* Mg3CdTe4 in P-4m2: r2SCAN+rVV10, Reuss's bound at 300 K vdW-corrected r2SCAN Reuss bound on the bulk modulus at room temperature 38.8 GPa
* Zn₃BeS₄ in I-42m: r2SCAN+rVV10, Reuss's bound at 300 K vdW-corrected r2SCAN Reuss bound on the bulk modulus at room temperature 82.7 GPa
* BiSb in R3m: r2SCAN+rVV10, Reuss's bound at 300 K vdW-corrected r2SCAN Reuss bound on the bulk modulus at room temperature 30.6 GPa
* trigonal Te in P3₁21: r2SCAN+rVV10, Reuss's bound at 300 K vdW-corrected r2SCAN Reuss bound on the bulk modulus at room temperature 17.3 GPa; vs lab value: bulk modulus 19 GPa
* BaDyCuTe₃ in Cmcm: r2SCAN+rVV10, Reuss's bound at 300 K vdW-corrected r2SCAN Reuss bound on the bulk modulus at room temperature 39.8 GPa
* La₃MgO in Pm-3m: r2SCAN+rVV10, Reuss's bound at 300 K vdW-corrected r2SCAN Reuss bound on the bulk modulus at room temperature 57.2 GPa
* BiAs in R3m: r2SCAN+rVV10, Reuss's bound at 300 K vdW-corrected r2SCAN Reuss bound on the bulk modulus at room temperature 37.0 GPa
* Al₂GeTe in I-42d: r2SCAN+rVV10, Reuss's bound at 300 K vdW-corrected r2SCAN Reuss bound on the bulk modulus at room temperature 55.8 GPa
* MgCd2ZnTe4 in I-4: r2SCAN+rVV10, Reuss's bound at 300 K vdW-corrected r2SCAN Reuss bound on the bulk modulus at room temperature 42.6 GPa
* anti-Th3P4-type Pr₄Bi₃: r2SCAN+rVV10, Reuss's bound at 300 K vdW-corrected r2SCAN Reuss bound on the bulk modulus at room temperature 54.4 GPa
* rock-salt ScBi in Fm-3m: r2SCAN+rVV10, Reuss's bound at 300 K vdW-corrected r2SCAN Reuss bound on the bulk modulus at room temperature 63.0 GPa
* Cu₂MgSiS₄ in Pmn2₁: r2SCAN+rVV10, Reuss's bound at 300 K vdW-corrected r2SCAN Reuss bound on the bulk modulus at room temperature 79.5 GPa